formula; space group; system; method; remark; theoretical band-gap energy [eV]; measured
Ruddlesden-Popper K3Zn2F7; -; +2.4% biaxial strain in the (100) plane; r²SCAN50; -; 10.65; -
BaSr2NiO4; C2/c; -; DFT-HSE06; -; 3.27; -
monoclinic bismuth trioxide; -; +1.6% biaxial strain in the (001) plane; B3LYP; -; 3.83; unstrained Bi2O3 (α, monoclinic, P21/c): band gap = 2.85 eV
Ag3AsSe4; P-43m; -0.8% biaxial strain in the (111) plane; HISS; doubtful; 0.78; -
CdZn5S4Se2; P3m1; +4.5% shear strain between [0001] and [11-20]; DFT-HSE06; -; 2.43; -
Ag2ZnSiTe4; I-4; -; DFT-HSE06; -; 1.56; -
InAl4AsSb4; R3m; -; DFT-PBEsol; -; 0.00; -
In2Ga2SSe3; Pm; -1% biaxial strain in the (001) plane; HSE06+D3(BJ); -; 1.61; -
MgAg2GeSe4; I-42m; -; TASK; -; 1.23; -
open-framework elemental silicon (Si24); -; +1.12% shear strain between [010] and [001]; DFT-HSE06; -; 1.03; unstrained Si (Si24, orthorhombic, Cmcm): band gap = 1.3 eV (direct, approximate value)
MgSbSeSI; C2/m; -; AK13; -; 1.85; -
TiNiSi4; P4/mmm; +0.8% biaxial strain in the (100) plane; DFT-HSE06; -; 0.00; -
GaAl2P2As; I-4m2; +4.5% biaxial strain in the (001) plane; DFT-r2SCAN; -; 1.34; -
ordered Ga0.2Al0.8As; I-4m2; -; r²SCAN0; -; 2.87; -
MgPbSSe; R3m; -; DFT-HSE06; -; 1.27; -
chalcopyrite copper gallium disulfide; -; -1.5% biaxial strain in the (001) plane; r²SCAN0; -; 3.17; unstrained CuGaS2 (chalcopyrite, I-42d): band gap = 2.49 eV (direct)
ZnI2 (zinc diiodide); P-3m1; on the lattice of ZnAt2; r²SCAN+rVV10; -; 2.43; unstrained ZnI2 (I41/acd): band gap = 4.75 eV
hexagonal trilithium phosphide; P63/mmc; at 12 GPa; WC; -; 0.31; -
Rb2MgCdAs2; P-4m2; -; PBEsol+SOC; -; 0.28; -
cubic trisodium antimonide; -; +0.5% uniaxial strain along [001]; DFT-HSE06; -; 1.08; unstrained Na3Sb (α, P63/mmc): band gap = 1.1 eV
B1 magnesia; -; -; DSH; -; 8.46; band gap = 7.8 eV
La2GaSbTe6; Cm; on the lattice of La2InSbTe6; HSE06+D3(BJ); doubtful: this method may have relaxed the cell to another structure than the given one; 0.71; -
V5Cr; P4/mmm; -; DFT-HSE06; -; 0.00; -
InAl3As2Sb2; R3m; -3% biaxial strain in the (0001) plane; DFT-HSE06; -; 1.15; -